{"compound": "triclinic C7H7ClO4", "space_group": "P-1", "system": "+1.5% biaxial strain in the (010) plane", "method": "HSE06+D3", "volume [Å³/atom]": 10.5, "experiment": "unstrained C7H7ClO4 (P-1): volume = 10.36 Å³/atom (120 K, diffraction)"}
{"compound": "hexagonal Hf2RuAl3", "space_group": "P63/mmc", "system": "+3.6% uniaxial strain along [11-20]", "method": "r2SCAN+SOC", "volume [Å³/atom]": 17.0}
{"compound": "tetragonal Ti4RuCo4Ni", "space_group": "P4/mmm", "system": "+0.75% biaxial strain in the (001) plane", "method": "r2SCAN", "volume [Å³/atom]": 12.8}
{"compound": "trigonal RbCdSbCl6", "space_group": "P312", "system": "-1.2% biaxial strain in the (0001) plane", "method": "r2SCAN", "volume [Å³/atom]": 32.8}
{"compound": "trigonal In5GaP3Sb3", "space_group": "P3m1", "method": "r2SCAN", "volume [Å³/atom]": 29.3}
{"compound": "cubic NpAl3", "space_group": "Pm-3m", "method": "PBEsol", "remark": "not the ground state", "volume [Å³/atom]": 18.7}
{"compound": "BaNb2O6", "space_group": "Pmma", "system": "-1.6% biaxial strain in the (010) plane", "method": "PET-MAD-S 1.6+D3(BJ) (machine-learned potential)", "volume [Å³/atom]": 13.5, "experiment": "unstrained BaNb2O6 (P21/c): volume = 13.86 Å³/atom (diffraction)"}
{"compound": "cubic VS", "space_group": "Fm-3m", "method": "r2SCAN", "remark": "not the ground state", "volume [Å³/atom]": 17.0, "experiment": "VS (P63/mmc): volume = 14.21 Å³/atom (diffraction)"}
{"compound": "orthorhombic BaPb4S5", "space_group": "Immm", "method": "PBEsol", "volume [Å³/atom]": 26.9}
{"compound": "monoclinic NbTe2", "space_group": "C2/m", "system": "+3% biaxial strain in the (010) plane", "method": "MACE-MPA-0 (machine-learned potential)", "volume [Å³/atom]": 29.1, "experiment": "unstrained NbTe2 (C2/m): volume = 26.20 Å³/atom (diffraction)"}
{"compound": "orthorhombic Zr2Co2Ni", "space_group": "Immm", "system": "-1.6% biaxial strain in the (001) plane", "method": "MACE-MPA-0 (machine-learned potential)", "volume [Å³/atom]": 15.0}
{"compound": "trigonal Ga4NPAs2", "space_group": "P3m1", "system": "at 2 GPa", "method": "GFN1-xTB (tight binding)", "volume [Å³/atom]": 20.2}
{"compound": "orthorhombic HgBe3S3Se", "space_group": "Pmm2", "method": "PBEsol", "volume [Å³/atom]": 17.3}
{"compound": "rhombohedral RuAuF6", "space_group": "R-3", "method": "MACE-MPA-0 (machine-learned potential)", "volume [Å³/atom]": 15.6}
{"compound": "rhombohedral Ag2AuSn4", "space_group": "R-3m", "system": "at 2.5 GPa", "method": "r2SCAN", "volume [Å³/atom]": 23.3}
{"compound": "rhombohedral In2Tl2Al3As7", "space_group": "R3m", "method": "PBEsol", "volume [Å³/atom]": 26.4}
{"compound": "orthorhombic B6NP5", "space_group": "Pmm2", "system": "+1.5% biaxial strain in the (001) plane", "method": "PET-MAD-S 1.6 (machine-learned potential)", "volume [Å³/atom]": 10.9}
{"compound": "orthorhombic HfZr2CoNi2Al3", "space_group": "Amm2", "system": "-2% biaxial strain in the (001) plane", "method": "r2SCAN+SOC", "volume [Å³/atom]": 15.3}
{"compound": "Ta2MoO8", "space_group": "Cmm2", "method": "PBEsol", "volume [Å³/atom]": 13.8}
{"compound": "trigonal W2MoSe4Te2", "space_group": "P3m1", "method": "r2SCAN+D3(BJ)", "volume [Å³/atom]": 22.7}
{"compound": "trigonal MgHg4Zn3Te8", "space_group": "P3m1", "method": "PET-MAD-S 1.6 (machine-learned potential)", "volume [Å³/atom]": 32.6}
{"compound": "rhombohedral Hf2Zr2TiO10", "space_group": "R3m", "method": "PBEsol", "volume [Å³/atom]": 10.4}
{"compound": "Ga3AlSe3S", "space_group": "P3m1", "system": "at 4.5 GPa", "method": "PBEsol+D3(BJ)", "volume [Å³/atom]": 20.7}
{"compound": "monoclinic CsAgAu2Se2", "space_group": "C2/m", "system": "+0.8% biaxial strain in the (001) plane", "method": "HSE06", "volume [Å³/atom]": 34.9}